Calculated properties

At the DFT-r2SCAN level, CaVN2 (R-3m) shows a maximum on-site magnetic moment of 0.84 Bohr magnetons, a saturation magnetisation μ_0M_s of 0.00 T, an abs((N_↑ − N_↓)/(N_↑ + N_↓)) at E<sub>F</sub> of 0.00 % and an energetic preference for ferromagnetism over the lowest-lying alternative ordering of -20 meV per magnetic atom.

According to r²SCAN+U, the manganese rhodium zirconium oxide MnRhZrO<sub>5</sub> (P2<sub>1</sub>/c) has a formation energy from the elements of -2.35 eV per atom.

According to DFT-r2SCAN, the lanthanum manganese iridium nitride La<sub>2</sub>MnIrN<sub>4</sub> (C2/c) has a volume per atom of 14.4 Å3/atom.

According to diffusion Monte Carlo on cohesion (with LDA's fixed nodes, against r²SCAN), orthorhombic BaSi2 (Pnma) has a diffusion Monte Carlo correction to the cohesive energy of -0.18 eV per atom.

At the r²SCAN+rVV10 level, the niobium sulfide Nb<sub>2</sub>S<sub>5</sub> (P2<sub>1</sub>/m) shows a total magnetic moment per atom of 0.00 μB per atom.

At the DFT-r2SCAN level, RhRu2O6 (Pbcn) shows a volume per atom of 10.3 Å3/atom.

According to DFT-r2SCAN, LiSbSe<sub>2</sub>(010) (Cm) has an E<sub>vac</sub> − E<sub>VBM</sub> of 4.92 eV.

Experimentally, AlSb (F-43m) has a volume of 28.86 Å³/atom (diffraction). According to r²SCAN+rVV10, the aluminum antimonide AlSb has a volume per atom of 29.2 Å3/atom.

According to r²SCAN+U, Ni2MnO2(BO3) (Pbam) has a total magnetic moment per atom of 0.00 μB per atom.

According to r²SCAN+rVV10, Ru<sub>2</sub>O<sub>2</sub>(SO<sub>4</sub>) (P2/c) has a crystallographic density D<sub>x</sub> of 4.77 g/cm³, an energy relative to competing phases of 242 meV atom⁻¹ and a cohesive energy (E<sub>coh</sub>) of 4.71 eV per atom.

According to DFT-r2SCAN, the Fe-Co-Ga compound FeCo<sub>5</sub>Ga<sub>6</sub> (Immm) has a shear modulus of 89 GPa and an elastic modulus of 226 GPa.

According to DFT-r2SCAN, Zr2RuO6 (P42/mnm) has a maximum on-site magnetic moment of 1.16 Bohr magnetons, a saturation magnetisation μ_0M_s of 0.00 T and an energetic preference for ferromagnetism over the lowest-lying alternative ordering of -5 meV per magnetic atom.

According to r²SCAN+rVV10, Mg<sub>3</sub>SnP<sub>2</sub>Se<sub>2</sub> (P3m1) has a volume per atom of 25.8 Å3/atom.

When ZnS (10-layer polytype, P63mc) is measured, the volume is 19.76 Å³/atom (diffraction). According to r²SCAN+rVV10, the zinc sulfide ZnS (P4<sub>2</sub>/mnm) has a volume per atom of 20.3 Å3/atom.

According to r²SCAN+rVV10, CdIn2SnSb4 (I-42m) has a crystallographic density D<sub>x</sub> of 5.70 g/cm³, an energy relative to competing phases of 0 meV atom⁻¹, a cohesive energy (E<sub>coh</sub>) of 2.79 eV per atom and a total DOS at the Fermi energy of 0.00 per eV per atom.

At the r²SCAN+rVV10 level, the titanium ruthenium phosphide TiRu<sub>2</sub>P<sub>3</sub> (Pnma) shows a volume per atom of 14.2 Å3/atom.

According to DFT-r2SCAN, La<sub>2</sub>Ge<sub>2</sub>VN<sub>5</sub> (P-4) has a total magnetic moment per atom of 0.00 μB per atom.

According to DFT-r2SCAN, the lanthanum nickel oxide La<sub>3</sub>NiO<sub>4</sub> (P4/mmm) has a formation energy from the elements of -2.79 eV per atom.

According to r²SCAN+U, Ni<sub>5</sub>GeO<sub>4</sub>(BO<sub>3</sub>)<sub>2</sub> (Pnma) has a formation energy from the elements of -1.80 eV per atom.

Experiment gives PdTe2 (trigonal layered CdI2-type, P-3m1) a bulk modulus of 62.9 GPa (powder, 300 K, high-pressure XRD). According to DFT-r2SCAN, the palladium telluride PdTe<sub>2</sub> (R-3m) has a bulk modulus of 41 GPa.

According to DFT-r2SCAN, the Mn-Ir-Al compound Mn<sub>4</sub>Ir<sub>3</sub>Al<sub>4</sub> (I4mm) (remark: the magnetic order is undecided) has a maximum on-site magnetic moment of 3.73 Bohr magnetons, a saturation magnetisation μ_0M_s of 0.00 T, an abs((N_↑ − N_↓)/(N_↑ + N_↓)) at E<sub>F</sub> of 0.00 % and an energetic preference for ferromagnetism over the lowest-lying alternative ordering of -187.2 meV per magnetic atom.

At the DFT-r2SCAN level, the calcium lanthanum iron silicide Ca<sub>3</sub>LaFe<sub>4</sub>Si<sub>4</sub> (P4mm) shows a volume per atom of 19.6 Å3/atom.

At the r²SCAN+U level, the yttrium platinum chromium oxide YPtCrO<sub>5</sub> (P2<sub>1</sub>2<sub>1</sub>2<sub>1</sub>) (remark: the magnetic order is undecided) shows a total magnetic moment per atom of 0.38 μB per atom.

At the DFT-r2SCAN level, a (111)-oriented surface of zirconium iridium silicide Zr<sub>4</sub>IrSi<sub>4</sub> (C2/m) shows a vacuum work function of 3.78 eV.